Calculations on CaO$_{6}$RuSrTa (F$\bar{4}$3m, No. 216) with GGA-PBEsol yield a V/N of 12.3 Å3/atom.
With r²SCAN, we obtain for HfO$_{4}$Sn (R$\bar{3}$m, No. 166) a V/N of 10.8 Å3/atom.
Calculations on CoRh (P$\bar{3}$m1, No. 164) with GGA-PBE yield a V/N of 12.7 Å3/atom.
Calculations on LaNaO$_{6}$Zr$_{2}$ (Imm2, No. 44) (+1% axial strain in the [010] direction) with PET-MAD-S 1.6 (machine-learned potential) yield a V/N of 13.6 Å3/atom.
Calculations on GST124 (R$\bar{3}$m, No. 166) (-2.25% axial strain in the [1$\bar{1}$00] direction) with DFT-LDA yield a V/N of 28.6 Å3/atom.
With GGA-PBE, we obtain for CdO$_{8}$W$_{2}$Zn (P2, No. 3) a V/N of 12.3 Å3/atom.
With GGA-PBEsol, we obtain for Ta2CrC3 (C2/m) a V/N of 10.2 Å3/atom.
Calculations on CuAu-I ordered In$_{0.5}$Ga$_{0.5}$As ((001) in-plane biaxial strain of +0.75%) with PBE+D3(BJ) yield a V/N of 26.1 Å3/atom.
With GGA-PBE, we obtain for O$_{6}$Si$_{2}$Sn (C2, No. 5) a V/N of 14.9 Å3/atom.
Calculations on InO$_{4}$ScZn (R3m, No. 160) (under 12 GPa) with DFT-LDA yield a V/N of 11.5 Å3/atom.
With GGA-PBE, we obtain for Co3Ag3Sn2 (R3m) (spins alternating (10-10) planes) a V/N of 16.3 Å3/atom.
Calculations on CoCu (Pm$\bar{3}$m, No. 221) with GGA-PBEsol yield a V/N of 10.9 Å3/atom.
Calculations on BaO$_{12}$Sb$_{4}$Sr (P2/m, No. 10) with MACE-MPA-0 (machine-learned potential) yield a V/N of 15.7 Å3/atom.
With MACE-MPA-0 (machine-learned potential), we obtain for La$_{4}$LuO$_{9}$Y (Cm, No. 8) ((100) in-plane biaxial strain of +1%) a V/N of 15.8 Å3/atom.
With PET-OMat-S (machine-learned potential), we obtain for MoPt2-type Pt$_{2}$V a V/N of 14.7 Å3/atom. As measured, Pt2V (Immm) has a volume of 14.39 Å³/atom (diffraction).
With r2SCAN+rVV10, we obtain for cadmium cobaltite (Pmmn, No. 59) a V/N of 10.4 Å3/atom.
With PET-OMat-S (machine-learned potential), we obtain for MoSb$_{2}$ (Pnnm, No. 58) ((001) in-plane biaxial strain of -0.8%) a V/N of 24.2 Å3/atom.
With PET-OMat-S (machine-learned potential), we obtain for AsIn$_{4}$PSb$_{2}$ (I$\bar{4}$, No. 82) ((001) in-plane biaxial strain of -0.75%) a V/N of 31.8 Å3/atom.
Calculations on Hf$_{5}$N$_{7}$Nb$_{2}$ (C2/m, No. 12) with r²SCAN yield a V/N of 11.4 Å3/atom.
With GGA-PBEsol, we obtain for HfZrO4 (P-4m2) (+1% uniaxial strain along [001]) a V/N of 11.1 Å3/atom.
With GGA-PBEsol, we obtain for ordered AlP$_{0.5}$As$_{0.5}$ (R3m, No. 160) a V/N of 21.7 Å3/atom.
Calculations on Ti4Hf4CN7 (Amm2) (at 5 GPa) with GGA-PBEsol yield a V/N of 10.4 Å3/atom.
With DFT-LDA, we obtain for HfNi5 (F-43m) a V/N of 11.5 Å3/atom.
Calculations on HgPbSe$_{2}$ (R3m, No. 160) with PBE+D3 yield a V/N of 32.3 Å3/atom.